First-principles data

hexagonal lanthanum aluminum oxide (#187) was studied in HSEsol, where its calculated smallest direct gap equals 3.551 eV. When LaAlO3 (perovskite, R-3c) is measured, the band gap is 5.6 eV.

Within r2SCAN, fluorite-type PtAl2 (Fm-3m) is found to have a density of states within about 0.2 eV of the Fermi level of 0.375 states/eV per atom and a mean Fermi velocity of 10.37 10⁵ m/s.

IrCuAl3 (P3m1) was studied in PET-OMat-S (machine-learned potential), where its energy of formation equals -0.59 eV per atom.

rock-salt lithium fluoride (ε_[001] = +0.5%, uniaxial) was studied in PBE, where its volume equals 8.5 Å³ per atom. When unstrained LiF (Fm-3m) is measured, the volume is 8.17 Å³/atom (diffraction).